Computed values

- Li2Ge2Se3 (space group C2/m): PBEsol volume 23.2 A^3/atom
- RbCuF6 (space group R-3): r²SCAN+rVV10 volume 13.8 A^3/atom
- Pb2HfTiO6 (space group Fm-3m): r2SCAN volume 13.1 A^3/atom
- C4O2S4 (space group P2_1/c), at 1 GPa: rVV10 volume 15.6 A^3/atom; vs observed: C4O2S4 (P21/c) at ambient pressure: volume = 17.27 Å³/atom (293 K, diffraction)
- Cd3Hg5O8 (space group P1), at 6 GPa: rev-vdW-DF2 volume 14.0 A^3/atom
- MgTaO3 (space group Cmcm): r2SCAN volume 15.3 A^3/atom
- rutile SnO2, -3% biaxial strain in the (100) plane: PBEsol volume 11.9 A^3/atom; vs observed: unstrained SnO2 (P42/mnm): volume = 11.92 Å³/atom (diffraction)
- C3H20N4O10 (space group Fmm2), at 2 GPa: r²SCAN+D3(BJ) volume 7.3 A^3/atom; vs observed: C3H20N4O10 (Fmm2) at ambient pressure: volume = 8.10 Å³/atom (diffraction)
- Ti2Al7 (space group Fmmm): SevenNet-l3i5 (machine-learned potential) volume 16.2 A^3/atom
- Pb2STe (space group R-3m), R-3m order with 38% unlike pairs: PET-OMAD-S (machine-learned potential) volume 29.4 A^3/atom
- C10H16N2O8Pd (space group P1), at 1 GPa: r²SCAN+rVV10 volume 7.9 A^3/atom; vs observed: C10H16N2O8Pd (P1) at ambient pressure: volume = 8.65 Å³/atom (200 K, diffraction)
- Pd3C (space group P6_322): LDA volume 12.5 A^3/atom